| formula | space group | case | method | remark | result | experiment |
|---|---|---|---|---|---|---|
| CuZn | Pm-3m | on the lattice of AuZn | PBE | - | density of states within about 0.2 eV of the Fermi level 0.281 states/eV per atom; mean Fermi velocity 13.22 10⁵ m/s | - |
| Ge3Si3N8 | P-6 | +3.6% biaxial strain in the (0001) plane, other dimensions held | PBE | - | energy relative to the unstrained cell 42.61 meV/atom; mean in-plane stress, positive in tension 15.44 GPa | - |
| InGaPSb | R3m | -1.6% uniaxial strain along [0001] | WC | - | computed band gap 0.0 eV | - |
| Ti5SiN8 | F-43m | - | mBJ | - | hole mass (harmonic mean over directions) 0.809 m_e | - |
| InScN2 | R-3m | pressure: 8 GPa | r2SCAN | - | static dielectric constant 33 | - |
| Sn3PtS7Se | R3m | +0.5% uniaxial strain along [0001] | PW91 | - | hole mass (harmonic mean over directions) 0.923 m_e | - |
| HfZrTi2Si8 | Cm | - | PBE | - | density of states within about 0.4 eV of the Fermi level 0.281 states/eV per atom | - |
| lead dichloride | Fm-3m | - | PBEsol | - | density 5.568 g/cm³; mean distance to the nearest neighbour 2.998 Å; lattice constant a 6.922 Å; mean distance from the Pb site to its 8 nearest neighbours 2.998 Å | PbCl2 (cotunnite, Pnma): density 5.8 g/cm³ |
| Rh2ScY4Mg | R-3m | - | PBEsol | - | density of states within about 0.2 eV of the Fermi level 0.908 states/eV per atom | - |
| Ga8Se7S | P3m1 | - | PBE+D3(BJ) | - | computed smallest direct gap 0.780 eV | - |
| MoW3O12 | P4 | - | PBEsol | doubtful | hole mass (harmonic mean over directions) 1.792 m_e | - |
| ZnPbMgS3 | Imm2 | - | GLLB-SC | - | computed band gap 1.4 eV | - |
| Ge2TiSbTe5 | P3m1 | -3% axial strain in the [11-20] direction | rev-vdW-DF2 | - | computed band gap 0.0 eV | - |
| TiPt2Se3S3 | - | sheet, on the lattice of SnPt2Se3S3 | PBE+D3(BJ) | doubtful | work function 5.3 eV | - |
| chromium disilicide | Fm-3m | - | HSE06 | - | net magnetic moment 1.1 μB/atom | - |
| LiNaB2O4 | I-4 | -1.2% axial strain in the [110] direction | SCAN | - | hole mass (harmonic mean over directions) 3.572 m_e | - |
| HgCd2S2Se | P3m1 | (0001) biaxial strain, ε = +0.8% | PBE | - | energy relative to the unstrained cell 0.813 meV/atom; mean in-plane stress, positive in tension 0.683 GPa | - |
| ZrSr2GeS6 | P-3m1 | - | SevenNet-0 (machine-learned potential) | - | volume 24 Å³/atom | - |
| hcp nickel | P63/mmc | (11-20) biaxial strain, ε = -2.4% | PW91 | - | net magnetic moment 0.6 μB/atom | unstrained Ni (fcc, Fm-3m): saturation moment per atom 0.6 μB |
| MnCu2SiTe4 | I-42m | pressure: 4 GPa | PBEsol | - | lattice constant a 5.884 Å; lattice constant c 11.41 Å; density 6.055 g/cm³; mean distance to the nearest neighbour 2.505 Å | - |
| AlGaB2N4 | P3m1 | (0001) biaxial strain, ε = -4.5% | HSE06@PBE | - | computed smallest direct gap 2.820 eV | - |
| Ge4SSe3 | Pmc21 | uniaxial [100] strain of -3%, laterally clamped | LDA | - | mean electron effective mass 0.21 m_e | - |
| TiZrBa2O6 | P4/mmm | - | HSE06 | - | computed smallest direct gap 3.711 eV | - |
| hexagonal diamond Si | P63/mmc | - | PBEsol | - | computed band gap 0.3 eV | band gap 1.2 eV (4-layer polytype, optical transmission) |
| BaPd2SbBi | Pmm2 | - | WC | - | density of states within about 0.2 eV of the Fermi level 0.548 states/eV per atom | - |
| Mg4As2Se | P-6m2 | - | rVV10 | - | hole mass (harmonic mean over directions) 0.462 m_e | - |
| Ni2Pt2GeSi3 | Pm | (010) biaxial strain, ε = +2% | PET-OMat-S (machine-learned potential) | - | volume 14 Å³/atom | - |
| SiGe | P3m1 | - | GFN1-xTB (tight binding) | - | shear modulus (Hill average) 37.83 GPa; Young's modulus (Hill average) 97.40 GPa; elastic constant C11 133.0 GPa; elastic constant C12 51.08 GPa; elastic constant C13 45.19 GPa | - |
| Al2Mg2Ba | Cm | - | revTPSS | - | density of states within about 0.2 eV of the Fermi level 0.527 states/eV per atom | - |
| AlBN2 | P-4m2 | - | WC | - | computed smallest direct gap 2.971 eV | - |
| AgCuSn2 | P3m1 | on the lattice of AgCuAl2 | PBEsol | - | density of states within about 0.2 eV of the Fermi level 0.363 states/eV per atom; mean Fermi velocity 9.530 10⁵ m/s; Drude plasma energy (mean over directions) 9.674 eV; Drude plasma energy (in the basal plane) 9.699 eV; resistivity times mean free path, ρλ (mean over directions) 7.028 10⁻¹⁶ Ω m²; resistivity times mean free path, ρλ (in the basal plane) 7.320 10⁻¹⁶ Ω m² | - |
| PbK2ClF6 | Fm-3m | pressure: 0.5 GPa | r2SCAN | - | volume 21 Å³/atom | - |